compound  symmetry  case  measured  theory  remark  result
As2Te  P-3m1, #164  pressure: 0.5 GPa  -  SCAN+rVV10  -  V/N 23.9 Å³/atom
C7H7FO4  P-1, #2  -  -  rVV10  -  polycrystalline shear modulus in the Voigt-Reuss-Hill approximation 5.25 GPa; VRH Young's modulus 13.67 GPa; Poisson's ratio (Hill) 0.302
ordered Sn0.5Ge1.5Pb3  I-4m2, #119  -  -  PET-OMAD-S (machine-learned potential)  -  bulk modulus K 36 GPa
CoGe2NiTi2  Pmc2_1, #26  -  -  HSE06  -  electronic DOS in a window of about ±0.4 eV centered on the Fermi energy 0.435 states/eV per atom
ordered MgSn0.5Si0.5As2  I-4, #82  (100)-plane biaxial strain: +2%  -  BLYP+D3(BJ)  -  electron effective mass 0.09 m0
Ca3Ga3O14Sn2V  P321, #150  in the unit cell of Ca3Al3Sn2VO14  -  PBEsol  -  strong-absorption onset (α = 10 μm⁻¹) 2.471 eV; R at 589 nm 20.26 %; n at 589 nm 2.615; n at 193 nm 1.968; extinction coefficient k at 193 nm 0.881
In2Ni5  Cccm, #66  -  -  PBEsol  -  minimum optical phonon frequency ω_min at the Γ point (imaginary modes negative) 63.96 cm⁻¹
body-centered cubic Pt  -  -  Pt (Fm-3m): volume 15.09 Å³/atom (diffraction)  LDA  -  V/N 15.0 Å³/atom
Ti4NbW3Cu4  Amm2  -  -  HSE12s  -  calculated band gap 0.00 eV
O5Rb4W  I4, #79  -  -  HSE06  -  V/N 20.7 Å³/atom
Ba3Fe2SnO9  P-3m1  -  -  BLYP  -  net magnetic moment μ 0.53 μB/atom
polar orthorhombic O2Zr  -  ε_biax = +3% in the (010) plane, all other strains zero  -  HSE06  -  ⟨d_NN⟩ 2.063 Å; distance from oxygen to the closest atom in its first coordination shell 2.042 Å; largest O–ligand distance in the first coordination shell 2.538 Å
CuLuSb2  P4/nmm, #129  -  -  HSE06  -  V/N 22.1 Å³/atom
Ge2V  P6_222, #180  (11-20)-plane biaxial strain: +1.2%  -  r²SCAN  -  electronic DOS in a window of about ±0.2 eV centered on the Fermi energy 0.600 states/eV per atom; total energy per atom referenced to zero strain 4.376 meV per atom; average in-plane stress (tensile positive) 4.121 GPa
AlNiO6Sc2  R3, #146  -  -  AM05  doubtful: it includes the strain energy of another functional's geometry  enthalpy of formation -2.65 eV/atom
ordered CsBaP0.5As0.5  P4mm, #99  -  -  PBEsol  doubtful  n at 193 nm 1.154